Q: What does B3LYP give for InGa2BN4 (space group P3m1)?
A: The calculated band gap is 2.48 eV.

Q: What does LAK give for InTe (space group Fm-3m) (at 2 GPa)?
A: The volume per atom is 31.0 A^3/atom.
Measurements on InTe (Fm-3m) at ambient pressure find a volume of 29.22 Å³/atom (diffraction).

Task: estimate the HSE06 result for VScF6 (space group P-31m).
Answer: calculated band gap 0.00 eV

Task: estimate the HSE06@PBE result for ZnCdTe2 (space group R3m) (-1.5% biaxial strain in the (0001) plane).
Answer: calculated band gap 1.58 eV